At the vdW-DF3-opt2 level, chalcopyrite AgFeSe2 (space group #122) shows a volume of 23.3 Å³ per atom.

According to RPBE, zinc-blende beryllium sulfide has a volume of 14.9 Å³ per atom.

When Ni3P (I-4) is measured, the volume is 10.98 Å³/atom (diffraction). At the MS2 level, tetragonal trinickel phosphide shows a volume of 10.5 Å³ per atom.

Measurements on Cd1 Cs1 Se3 Sm1 (Cmcm) find a volume of 31.66 Å³/atom (153 K, diffraction). According to revPBE+D3, orthorhombic Cd1 Cs1 Se3 Sm1 (space group #63) has a volume of 31.6 Å³ per atom.

Measurements on CrC6O6 (Pnma) find a volume of 15.90 Å³/atom (diffraction). At the BEEF-vdW level, CrC6O6 (space group Pnma) shows a volume of 16.3 Å³ per atom.

Measurements on HgF2 (Fm-3m) find a volume of 14.17 Å³/atom (diffraction). At the PET-OMat (a learned potential that was trained on PBE), at its own relaxed structure and not DFT's level, cubic mercuric fluoride shows a volume of 15.0 Å³ per atom.

Experiment gives YFeO3 (Pnma) a volume of 11.19 Å³/atom (diffraction). At the B3LYP level, orthorhombic YFeO3 (space group Pnma) shows a volume of 11.5 Å³ per atom.

Measurements on Ba2 Gd1 In1 Se5 (Cmc21) find a volume of 29.57 Å³/atom (153 K, diffraction). According to revPBE, orthorhombic Ba2 Gd1 In1 Se5 (space group #36) has a volume of 32.2 Å³ per atom.